First-principles data

[HSE06] AgSeCl4 [C2/c]: max abs(m) in Se atomic spheres = 0.33 μ_B
[HSE06] Li4Fe2O5 [Cmmm]: max abs(m) in Fe atomic spheres = 3.96 μ_B
[HSE06] Fe2Ba3TeO9 [P6_3mc]: max abs(m) in Fe atomic spheres = 3.90 μ_B
[HSE06] WGaRb2F6 [Fm-3m]: max abs(m) in W atomic spheres = 1.49 μ_B
[HSE06] SnScFe2O6 [P1]: max abs(m) in Fe atomic spheres = 3.98 μ_B
[HSE06] orthorhombic FeLuO3 [Pnma]: max abs(m) in Fe atomic spheres = 3.98 μ_B [measured: FeLuO3 (P63cm): ordered moment = 2.84 μB (for Fe, at 6 K, by neutron diffraction, on a bulk sol-gel sample)]
[HSE06] NpMnCl5 [C2/c]: max abs(m) in Mn atomic spheres = 4.36 μ_B, max abs(m) in Np atomic spheres = 3.68 μ_B
[HSE06] OsFeRaO6 [P312]: max abs(m) in Fe atomic spheres = 3.99 μ_B, max abs(m) in Os atomic spheres = 0.44 μ_B